Calculated properties

Cd3MnS4 [P3m1] by r2SCAN+rVV10 → crystal density 4.48 g/cc, ΔE vs. competing phases 13 meV atom⁻¹, cohesive energy (E$_{coh}$) 3.32 eV per atom
CaB$_2$O$_3$F$_2$ [C2] by r2SCAN meta-GGA → strongest IR peak position (770–1250 cm⁻¹) 1079 cm⁻¹, I$_{IR}$ of the most intense line in the range 770–1250 cm⁻¹ 1448 km/mol per formula unit, integrated infrared intensity per unit volume over the 770–1250 cm⁻¹ region 54.99 km/mol per Å³
Lu-Pt-Zn compound LuPtZn [Pnma] by r2SCAN+rVV10 → heat of formation -1.03 eV per atom
InSCl [R$\bar{3}$m] by rev-vdW-DF2 → heat of formation -0.89 eV per atom
silver copper titanium selenide AgCu$_3$TiSe$_4$ [P$\bar{4}$3m] by r2SCAN+rVV10 → heat of formation -0.55 eV per atom
olivine-type Ca$_2$SnS$_4$ by HSE06 hybrid DFT → calculated minimum vertical gap between the valence and conduction bands 3.44 eV
ZnMoTeO$_6$ [P2$_1$2$_1$2] by r2SCAN+D4 → V/N 13.0 Å^3/atom [measured: volume = 13.16 Å³/atom (293 K, diffraction)]
lithium potassium molybdate (KLiMoO$_4$) [Cc] by r2SCAN meta-GGA → high-frequency dielectric constant ε$_∞$ (r2SCAN) 2.63
La-Ir-Al compound La$_2$Ir$_3$Al$_9$ [Cmcm] by r2SCAN meta-GGA → V/N 17.4 Å^3/atom
thallous iodate (TlIO$_3$) [R3m] by HSE06 hybrid DFT → calculated minimum vertical gap between the valence and conduction bands 3.67 eV, calculated E$_{gap}$ with SO coupling 3.46 eV
sodium silver telluride NaAgTe$_6$ [P4/mmm] by r2SCAN+rVV10 → net spin moment 0.00 Bohr magnetons per atom
pyrite-type RuS2 [Pa-3] by r2SCAN meta-GGA → electronic contribution to the dielectric constant 14.48, lowest zone-center optical phonon frequency 176 cm⁻¹, frequency of the highest optical mode at the Γ point (LO–TO splitting included) 430 cm⁻¹, 1/ε$_∞$ − 1/ε_0 0.0121
lithium aluminum chloride (LiAlCl$_4$) [Pmn2$_1$] by r2SCAN+rVV10 → crystal density 1.99 g/cc, ΔE vs. competing phases -7 meV atom⁻¹, cohesive energy (E$_{coh}$) 3.72 eV per atom
strontium palladium hydride Sr$_2$PdH$_3$ [Immm] by r2SCAN meta-GGA → heat of formation -0.57 eV per atom
thallium strontium vanadium oxide Tl$_4$SrV$_2$O$_8$ [P2$_1$] by G0W0 with spin-orbit coupling → calculated E$_{gap}$ 3.84 eV
CaZn2 [Imma] by r2SCAN+rVV10 → maximum plasma frequency over all directions 5.10 eV, plasma frequency anisotropy (ω$_p$,max − ω$_p$,min) 0.90 eV